stannite Cu2ZnGeS4 | r²SCAN | phonon cutoff frequency 392 cm-1 | highest longitudinal-optic mode frequency at the Brillouin zone centre 386 cm-1 | mean vibrational frequency 213 cm-1 | Debye temperature θD from the average phonon frequency 408 K | width of the widest forbidden frequency range between phonon bands 71 cm-1 | zero-point vibrational energy (ZPVE) 39.5 meV/atom [measured: Debye temperature 340 K (polycrystal, from elastic constants, from ultrasonic pulse-echo speeds of sound)]
C1 La2 N2 O2 in P-3m1, trigonal | r²SCAN | phonon cutoff frequency 2190 cm-1 | highest longitudinal-optic mode frequency at the Brillouin zone centre 2190 cm-1 | mean vibrational frequency 417 cm-1 | Debye temperature θD from the average phonon frequency 799 K | width of the widest forbidden frequency range between phonon bands 713 cm-1 | zero-point vibrational energy (ZPVE) 77.5 meV/atom
Ag3Bi3MnSe8 in R-3m | r2SCAN+rVV10 | phonon cutoff frequency 212 cm-1 | mean vibrational frequency 102 cm-1 | Debye temperature θD from the average phonon frequency 197 K | width of the widest forbidden frequency range between phonon bands 22 cm-1 | zero-point vibrational energy (ZPVE) 19.1 meV/atom | isochoric specific heat capacity (298 K) 0.223 J/(g K)
K2 Se5 Sn2 in C2/c, monoclinic | r2SCAN+rVV10 | phonon cutoff frequency 254 cm-1 | highest longitudinal-optic mode frequency at the Brillouin zone centre 254 cm-1 | mean vibrational frequency 124 cm-1 | Debye temperature θD from the average phonon frequency 237 K | width of the widest forbidden frequency range between phonon bands 18 cm-1 | zero-point vibrational energy (ZPVE) 23.0 meV/atom
As2 S4 Sn3 Te2 in R-3m, rhombohedral | r2SCAN+rVV10 (remark: has imaginary modes; may be too low, without LO-TO splitting) | phonon cutoff frequency 240 cm-1
Co3 Fe2 Mn1 in P4/mmm, tetragonal | r²SCAN | phonon cutoff frequency 329 cm-1 | mean vibrational frequency 236 cm-1 | Debye temperature θD from the average phonon frequency 452 K | width of the widest forbidden frequency range between phonon bands 0 cm-1 | zero-point vibrational energy (ZPVE) 43.9 meV/atom | isochoric specific heat capacity (298 K) 0.390 J/(g K)
N2 Ni1 Sr2 in I4/mmm, tetragonal | r²SCAN | phonon cutoff frequency 820 cm-1 | highest longitudinal-optic mode frequency at the Brillouin zone centre 820 cm-1 | mean vibrational frequency 260 cm-1 | Debye temperature θD from the average phonon frequency 500 K | width of the widest forbidden frequency range between phonon bands 331 cm-1 | zero-point vibrational energy (ZPVE) 48.4 meV/atom
SmZrF7 in P21/c | r²SCAN | phonon cutoff frequency 634 cm-1 | highest longitudinal-optic mode frequency at the Brillouin zone centre 634 cm-1 | mean vibrational frequency 258 cm-1 | Debye temperature θD from the average phonon frequency 496 K | width of the widest forbidden frequency range between phonon bands 98 cm-1 | zero-point vibrational energy (ZPVE) 48.0 meV/atom
Cr8 Ga1 S16 Zn3 in R3m, rhombohedral | r²SCAN | phonon cutoff frequency 391 cm-1 | mean vibrational frequency 247 cm-1 | Debye temperature θD from the average phonon frequency 475 K | width of the widest forbidden frequency range between phonon bands 0 cm-1 | zero-point vibrational energy (ZPVE) 46.0 meV/atom | isochoric specific heat capacity (298 K) 0.514 J/(g K)
Zr5Al3N in P63/mcm | r²SCAN | phonon cutoff frequency 570 cm-1 | mean vibrational frequency 222 cm-1 | Debye temperature θD from the average phonon frequency 426 K | width of the widest forbidden frequency range between phonon bands 26 cm-1 | zero-point vibrational energy (ZPVE) 41.3 meV/atom | isochoric specific heat capacity (298 K) 0.365 J/(g K)
Ga1 Ge1 Se3 in P-31m, trigonal | r2SCAN+rVV10 | phonon cutoff frequency 325 cm-1 | mean vibrational frequency 153 cm-1 | Debye temperature θD from the average phonon frequency 294 K | width of the widest forbidden frequency range between phonon bands 29 cm-1 | zero-point vibrational energy (ZPVE) 28.5 meV/atom | isochoric specific heat capacity (298 K) 0.311 J/(g K)
Ag1 Ge1 In1 Se4 in I-4, tetragonal | r2SCAN+rVV10 | phonon cutoff frequency 291 cm-1 | highest longitudinal-optic mode frequency at the Brillouin zone centre 291 cm-1 | mean vibrational frequency 140 cm-1 | Debye temperature θD from the average phonon frequency 269 K | width of the widest forbidden frequency range between phonon bands 21 cm-1 | zero-point vibrational energy (ZPVE) 26.1 meV/atom
Mn(H2SO4)2(HSO4)2 in P21/c | r2SCAN+U+rVV10 | phonon cutoff frequency 3202 cm-1 | highest longitudinal-optic mode frequency at the Brillouin zone centre 3202 cm-1 | mean vibrational frequency 763 cm-1 | Debye temperature θD from the average phonon frequency 1463 K | width of the widest forbidden frequency range between phonon bands 1321 cm-1 | zero-point vibrational energy (ZPVE) 141.8 meV/atom
BaP3 in C2/m | r²SCAN (remark: may be too low, without LO-TO splitting) | phonon cutoff frequency 436 cm-1
kalicinite (KHCO3) | r2SCAN+rVV10 | phonon cutoff frequency 3003 cm-1 | highest longitudinal-optic mode frequency at the Brillouin zone centre 3003 cm-1 | mean vibrational frequency 716 cm-1 | Debye temperature θD from the average phonon frequency 1374 K | width of the widest forbidden frequency range between phonon bands 1016 cm-1 | zero-point vibrational energy (ZPVE) 133.2 meV/atom
Co1 Ga12 U4 in Im-3m, cubic | r²SCAN | phonon cutoff frequency 233 cm-1 | mean vibrational frequency 139 cm-1 | Debye temperature θD from the average phonon frequency 268 K | width of the widest forbidden frequency range between phonon bands 31 cm-1 | zero-point vibrational energy (ZPVE) 25.9 meV/atom | isochoric specific heat capacity (298 K) 0.220 J/(g K)